Computed values

Q: What does GGA-PBE give for orthorhombic TiRu₃O₈ [Immm, orthorhombic] ((001) in-plane biaxial strain of +0.8%)?
A: The cell volume per atom is 11 A^3/atom.

Q: What does GGA-PBE give for orthorhombic ordered Zr₀.₇₅Ti₀.₂₅S₂ [Amm2, orthorhombic]?
A: The cell volume per atom is 20 A^3/atom.

Task: estimate the GGA-PBEsol result for tetragonal ordered CaZr₀.₅Ti₀.₅O₃ [P4/mmm, tetragonal].
Answer: cell volume per atom 13 A^3/atom

Q: What does GGA-PBE give for tetragonal ordered SrHf₀.₅Ti₀.₅O₃ [P4/mmm, tetragonal] ((110) in-plane biaxial strain of +1.5%)?
A: The cell volume per atom is 14 A^3/atom.

Task: estimate the GGA-PBEsol result for tetragonal Ge₂HfSnO₆ [I4mm, tetragonal] (under 6 GPa pressure).
Answer: cell volume per atom 13 A^3/atom

Task: estimate the PET-OMat-S+D3(BJ) (machine-learned potential) result for alpha-vanadium pentoxide (under 2 GPa pressure).
Answer: cell volume per atom 13 A^3/atom
When V2O5 (Pmmn) at ambient pressure is measured, the volume is 12.65 Å³/atom (diffraction).

Q: What does DFT-LDA give for orthorhombic ordered AlP₀.₂₅Sb₀.₅As₀.₂₅ [Pmm2, orthorhombic] (under 8 GPa pressure)?
A: The cell volume per atom is 22 A^3/atom.

Task: estimate the MEAM (force field) result for B2 NiMn [Pm3̄m, cubic] (-3% uniaxial deformation along [111]).
Answer: cell volume per atom 12 A^3/atom
Experiment gives unstrained NiMn (Pm-3m) a volume of 13.23 Å³/atom (diffraction).